First-principles data

Within GGA-PBEsol, Ti2N2O (Cc) (remark: doubtful) is found to have an electron effective mass of 1.42 electron masses.

Na2O (Pnma) (+3% uniaxial strain along [100]) was studied in GGA-PBE, where its volume equals 13.9 Å³ per atom. Experimentally, unstrained Na2O (Fm-3m) has a volume of 14.25 Å³/atom (diffraction).